Simulation summary

As measured, unstrained TiO2 (phase not stated) has a band gap of 3.2 eV (pure). According to HSE06, TiO2 (P42/nmc) (on the lattice of HfO2) has a theoretical VBM–CBM gap of 3.2 eV. In the lab, unstrained Tc (P63/mmc) shows a volume of 14.30 Å³/atom (diffraction). According to PBEsol, hcp technetium (P6_3/mmc, No. 194) (uniaxial [1-100] strain of -1.2%) has a V/N of 14 Å³/atom. According to PBE, Tl2CO (P3m1, No. 156) has an electronic DOS in a window of about ±0.2 eV centered on the Fermi energy of 0.224 states/eV per atom and a mean magnitude of the group velocity on the Fermi surface of 4.237 10⁵ m/s. Experiment gives AgInO2 (R-3m) a band gap of 1.9 eV (α, delafossite). According to PBEsol, delafossite AgInO2 (R-3m) has a theoretical VBM–CBM gap of 0.3 eV. At the PBEsol level, Zr3Ti3In2C2 (P-4m2, No. 115) (under biaxial strain of +2.25% in the (001) plane) shows a V/N of 17 Å³/atom. According to PBEsol, CsMoF3 (Pm-3m) has an electronic DOS in a window of about ±0.2 eV centered on the Fermi energy of 0.294 states/eV per atom and a spin polarization P close to the Fermi level of 0.54 %. According to PBEsol, MgB2Ge2 (Pnnm, No. 58) has a lowest optical phonon frequency at Γ (imaginary shown as negative) of 78.27 1/cm. According to PBEsol, SiNiGe (P6_3/mmc, No. 194) has a density ρ of 6.418 g/cm^3, a ⟨dNN⟩ of 2.513 Å, a unit-cell parameter a of 4.342 Å, a lattice constant c of 5.051 Å and an avg. NN distance at the Si site (11 neighbors) of 2.674 Å. At the HSE06@PBE level, WMoO4 (P-3m1, No. 164) shows a theoretical VBM–CBM gap of 1.2 eV. At the r2SCAN+rVV10 level, RuCoPd2Si8 (P4mm, No. 99) (under biaxial strain of +3% in the (001) plane) shows an electronic DOS in a window of about ±0.4 eV centered on the Fermi energy of 0.280 states/eV per atom. At the PBE level, ScGaN2 (P3m1, No. 156) shows an electron effective mass m* of 0.21 mₑ. According to r2SCAN+rVV10, AlGe2TaO6 (Fm-3m, No. 225) (pressurized to 7.5 GPa) has an electron effective mass m* of 0.28 mₑ. At the PBE level, W2Mo2SeTe7 (P3m1) shows a directionally averaged hole effective mass (harmonic mean) of 1.368 mₑ. At the MACE-MPA-0 (machine-learned potential) level, L12 TiPt3 shows a lowest optical phonon frequency at Γ (imaginary shown as negative) of 117.7 1/cm. At the PBE level, Cu6AlGa (Pmm2, No. 25) shows a V/N of 13 Å³/atom. According to PBEsol, FeNiSe2 (P-3m1) has a unit-cell parameter a of 3.594 Å, a lattice constant c of 5.117 Å, a density ρ of 7.907 g/cm^3 and a ⟨dNN⟩ of 2.420 Å. According to revPBE, InAlO2 (R-3m) has an electronic DOS in a window of about ±0.2 eV centered on the Fermi energy of 0.109 states/eV per atom. At the PET-OMat-S (machine-learned potential) level, Ru2GeSi (P2_1, No. 4) shows a Hill shear modulus of 78.45 GPa, a Hill Young's modulus EH of 205.4 GPa, a νH of 0.309, a longitudinal wave velocity of the polycrystalline aggregate of 5.611 km/s, an aggregate shear-wave velocity VS of 2.951 km/s and a Debye temperature from elastic constants of 408.1 K. At the LDA level, Ir3Co7 (P3m1) (at 10 GPa) shows an electronic DOS in a window of about ±0.2 eV centered on the Fermi energy of 1.116 states/eV per atom, a spin polarization P close to the Fermi level of -8.90 % and a largest atomic spin magnetic moment of 1.557 Bohr magnetons. At the PET-OMAD-S (machine-learned potential) level, ZnSnNAs (R3m, No. 160) shows a lowest optical phonon frequency at Γ (imaginary shown as negative) of 63.73 1/cm. Measurements on NaNbO3 (Pbcm) find a band gap of 3.4 eV (photoconductivity). According to GW (G0W0@PBE), NaNbO3 (sodium niobate) (R3m, No. 160) has a theoretical VBM–CBM gap of 3.9 eV. At the r2SCAN level, cubic SrNbO3 (uniaxial [110] strain of -1.5%) (remark: doubtful) shows an electronic DOS in a window of about ±0.2 eV centered on the Fermi energy of 0.242 states/eV per atom. According to PET-OMAD-S (machine-learned potential), GaAlAsSb (P3m1, No. 156) has a B0 of 54 GPa. At the r2SCAN level, Na4CuO3 (Cc, No. 9) shows a density ρ of 2.998 g/cm^3, a ⟨dNN⟩ of 2.078 Å, a unit-cell parameter a of 5.441 Å, a b of 14.90 Å, a lattice constant c of 5.627 Å and a conventional unit cell angle β of 98.89 °.